Calculated properties

In2BiS in R-3m
functional: DFT (LDA)
compression modulus: 60 GPa

HfZr4Zn5 in P4/mmm, +0.8% uniaxial strain along [100]
functional: OFR2
computed energy band gap: 0.00 eV

Ga4TaNb3O16 in C2, -3.6% uniaxial deformation along [001], cell otherwise fixed
functional: GW (G0W0 from r²SCAN)
computed energy band gap: 5.03 eV

Hf3PdCoNiAl3 in P-6
functional: BEEF-vdW
E_form: -0.66 eV atom⁻¹

vacancy-ordered double perovskite Rb2SeBr6 in Fm-3m, at 8 GPa
functional: TASK
computed min. direct gap: 2.376 eV

Rb3ReH6 in Fm-3m
functional: AM05
total magnetic moment per atom: 0.20 μB/atom

SbSe2 in P-3m1
functional: HSE06+D3(BJ)
computed energy band gap: 0.00 eV

LaNiO4 in P-1
functional: PBEsol+DMFT
computed energy band gap: 1.51 eV

Hg3Zn2S5 in Cm
functional: AM05
E_form: -0.55 eV atom⁻¹

HfCuSn in P-62m
functional: DFT (LDA)
remark: doubtful: it includes the strain energy of another functional's geometry
total-energy difference E − E_P63mc: 66.24 meV/atom

Zr4HfC4 in I4/m
functional: DFT (PBEsol)
remark: without LO-TO splitting
highest Γ-point phonon frequency: 621 cm⁻¹

Cr2W5 in C2/m, (010)-plane biaxial strain: +1.2%
functional: DFT (r2SCAN)
electronic density of states near the Fermi level (within about 0.2 eV): 0.473 states/eV per atom
strain energy: 7.511 meV/atom
mean biaxial stress (tension positive): 6.755 GPa

RuCoPtAl in F-43m
functional: DFT (r2SCAN)
total magnetic moment per atom: 0.71 μB/atom

ScCo2Sn in Pm-3m
functional: DFT (PBEsol)
transverse acoustic velocity v_T in polycrystalline form: 3.029 km s⁻¹
θ_D from elastic constants: 411.2 K

Ti8Co6PdPt in P2/m
functional: SevenNet-l3i5 (machine-learned potential)
compression modulus: 151 GPa

Zr3Ti3CN2 in P31m
functional: DFT (PBEsol)
volume: 14.3 Å^3/atom

PtNi2Al3 in P4/mmm, in the unit cell of MnNi2Al3
functional: DFT (r2SCAN)
average nearest-neighbor distance: 2.503 Å
mean bond length between the Pt site and its 14 nearest neighbours: 2.787 Å

hexagonal diamond Si in P63/mmc
functional: MS0
volume: 20.2 Å^3/atom
observed: Si (Fd-3m): volume 20.02 Å³/atom (diffraction)

β-Zn2V2O7 in C2/m, (001) plane strained biaxially by -4.5%, remaining dimensions unchanged
functional: hybrid DFT (HSE06)
electron effective mass m*: 1.29 m_0

K2Li2HfSe4 in C2/m
functional: rev-vdW-DF2
remark: doubtful
electron effective mass m*: 0.45 m_0

Cs4Rb4ZnHgBi4 in C2/m, at 1 GPa
functional: r²SCAN+D3(BJ)
computed energy band gap: 0.86 eV

Ga2CrTeO8 in Cmmm, (001)-plane biaxial strain: -2.4%
functional: DFT (r2SCAN)
volume: 9.9 Å^3/atom

Hf5Fe4Cu in P4/mmm
functional: optB88-vdW
remark: doubtful: it includes the strain energy of another functional's geometry
E_form: -0.35 eV atom⁻¹

CuGaCl4 in P-1
functional: SevenNet-0+D3(BJ) (machine-learned potential)
volume: 23.8 Å^3/atom
observed: CuGaCl4 (P-42c): volume 24.90 Å³/atom (288 K, diffraction)